Simulation summary

Crystal  Space group  System  Theory  Remark  Result  measured
α-elemental tin  -  P = 2 GPa  GFN1-xTB (tight binding)  without LO-TO splitting  highest optical phonon frequency at Γ 221 1/cm  Sn (diamond cubic (alpha-Sn), Fd-3m): highest zone-centre phonon 198 cm⁻¹ (film, 300 K, Raman spectroscopy)
TiWAl$_{2}$  P4/mmm  -  DFT (PBE)  -  ΔE$_{f}$ -0.15 eV/atom  -
NbFeSb  F-43m  -  GW (G0W0 from PBE)  -  calculated VBM–CBM gap 0.32 eV  band gap 0.51 eV (at an unstated temperature, from high-temperature transport measurements)
ScPd  Pm-3m  -  PET-OMAD-S (machine-learned potential)  -  V/N 17.4 A^3/atom  volume 17.69 Å³/atom (diffraction)